DFT results

ordered Sc0.5Al0.5N [R3m, no. 160]
functional: DFT-PBEsol
lowest optical phonon at the zone centre (negative if imaginary): 161.8 cm⁻¹
mean electronic relative permittivity: 6.007
long-wavelength refractive index (mean over directions): 2.451
birefringence (extraordinary less ordinary index): -0.055

BaSrTi2O6 [P4mm], -1.2% uniaxial strain along [100]
functional: rigid-ion Morse (force field)
remark: without LO-TO splitting
top optical phonon: 698 cm⁻¹

Sn2RbNaI6 [P4/mmm, no. 123]
functional: PET-OMat-S (machine-learned potential)
remark: without LO-TO splitting
top optical phonon: 112 cm⁻¹

orthorhombic tridymite (SiO2) [C2221, no. 20]
functional: WC
volume: 14.0 Å³ per atom
lab value: volume = 15.08 Å³/atom (diffraction)

AsTe [Fm-3m, no. 225], +2.4% [111] uniaxial strain, lateral dimensions fixed
functional: DFT-PBE
mean distance to the nearest neighbour: 2.985 Å
shortest distance from As to its first shell of neighbours: 2.985 Å
longest distance from As to its first shell of neighbours: 2.985 Å

HfSSe, ultrathin sheet
functional: DFT-PBE
ionization potential: 5.81 eV

AlInSc2N4 [Cm, no. 8]
functional: PBEsol0
calculated smallest direct gap: 3.357 eV

ZrNb2MoN4 [Cm]
functional: DFT (r2SCAN)
energy of formation: -1.11 eV per atom

MgZn2O3 [P63mc], at 3 GPa
functional: rigid-ion Morse (force field)
volume: 11.5 Å³ per atom

In5AlP6 [Pm]
functional: DFT (LDA)
hole mass (harmonic mean over directions): 0.116 m_e

half-Heusler BiNiLu, (001) in-plane biaxial strain of -1.5%
functional: DFT-PBE
remark: doubtful: the gap is so narrow that the bands may be crossed or inverted
calculated band gap: 0.03 eV

CdZnNb2Se7 [C2]
functional: DFT-PBE
volume: 28.4 Å³ per atom